r2SCAN predicts that InMg$_{2}$ (Immm, orthorhombic) has an atomic volume of 22.6 Å3/atom. r2SCAN gives Ag$_{2}$GaGeSr (Imm2, orthorhombic) an atomic volume of 21.8 Å3/atom. r2SCAN predicts that Gd3Pd6Sb5 (Pmmn) has an atomic volume of 21.2 Å3/atom. r2SCAN gives Ga$_{4}$Ge$_{2}$La$_{3}$ (C2/m, monoclinic) an atomic volume of 23.6 Å3/atom. r2SCAN predicts that Au$_{2}$CoLa$_{8}$ (C2/m, monoclinic) has an atomic volume of 30.3 Å3/atom. r2SCAN+rVV10 predicts that IrLa$_{4}$PSe$_{2}$ (P2/m, monoclinic) has an atomic volume of 27.9 Å3/atom. r2SCAN gives Fe$_{2}$S$_{2}$Tl (Cmcm, orthorhombic) an atomic volume of 19.6 Å3/atom. r2SCAN gives La2Pd4Zn3In (P-4m2) an atomic volume of 20.1 Å3/atom. r2SCAN+rVV10 gives C$_{8}$H$_{6}$N$_{2}$O (P2$_{1}$/c, monoclinic) an atomic volume of 9.9 Å3/atom. r2SCAN gives FeGa$_{12}$Tb$_{4}$ (Im$\bar{3}$m, cubic) an atomic volume of 18.4 Å3/atom. Experimentally, FeGa12Tb4 (Im-3m) has a volume of 18.45 Å³/atom (298 K, diffraction). r2SCAN+U+rVV10 predicts that C4H9Li2MoNO9 (C2/m) has an atomic volume of 8.9 Å3/atom. r2SCAN+rVV10 gives CuNpRbSe$_{3}$ (Cmcm, orthorhombic) an atomic volume of 27.1 Å3/atom. r2SCAN predicts that Au$_{3}$Cu$_{8}$Sc (P3m1, trigonal) has an atomic volume of 13.6 Å3/atom. r2SCAN gives Co$_{3}$Yb (R$\bar{3}$m, rhombohedral) an atomic volume of 14.3 Å3/atom. r2SCAN+rVV10 predicts that arsenic monoselenide (AsSe) (P$\bar{3}$m1, trigonal) has an atomic volume of 23.0 Å3/atom. Measurements on AsSe (P21/c) find a volume of 26.63 Å³/atom (diffraction). r2SCAN predicts that Sr2Ir2Cu (Immm) has an atomic volume of 22.3 Å3/atom. r2SCAN+rVV10 predicts that ScUCl6 (C2/m) has an atomic volume of 27.6 Å3/atom. r2SCAN predicts that BiNbO$_{8}$Sc$_{2}$ (Cmmm, orthorhombic) has an atomic volume of 12.4 Å3/atom. r2SCAN+rVV10 gives Tl2AgI3 (R-3) an atomic volume of 34.4 Å3/atom. In the lab, Tl2AgI3 (R-3) shows a volume of 34.87 Å³/atom (diffraction). r2SCAN+rVV10 gives Pd3VTe4 (R3m) an atomic volume of 26.5 Å3/atom. r2SCAN gives CaNpS$_{3}$ (Pnma, orthorhombic) an atomic volume of 22.9 Å3/atom. r2SCAN predicts that Ni8RhPt2 (C2/m) has an atomic volume of 11.9 Å3/atom. r2SCAN predicts that Ga$_{8}$RhZr$_{2}$ (P4/mmm, tetragonal) has an atomic volume of 16.9 Å3/atom. r2SCAN gives Ir$_{3}$Rh$_{3}$Sc$_{2}$ (Pmmm, orthorhombic) an atomic volume of 14.9 Å3/atom. r2SCAN+rVV10 gives AcCe$_{2}$Na$_{3}$Te$_{6}$ (C2/m, monoclinic) an atomic volume of 34.4 Å3/atom. r2SCAN+rVV10 predicts that Ac$_{4}$S$_{5}$Se (Immm, orthorhombic) has an atomic volume of 31.8 Å3/atom. r2SCAN predicts that Mn(H2PO2)2 (R-3) has an atomic volume of 15.0 Å3/atom. r2SCAN+rVV10 predicts that KS$_{3}$SiTl (C2/m, monoclinic) has an atomic volume of 26.5 Å3/atom. r2SCAN+rVV10 gives CsGe2SbCl8 (P-1) an atomic volume of 30.9 Å3/atom. r2SCAN predicts that La2Co3Ni (R-3m) has an atomic volume of 16.8 Å3/atom. r2SCAN+rVV10 gives Br$_{2}$Cl$_{6}$Ga$_{2}$Mg (P$\bar{3}$, trigonal) an atomic volume of 31.5 Å3/atom. r2SCAN+U gives CeU2O6 (P-3m1) an atomic volume of 13.6 Å3/atom.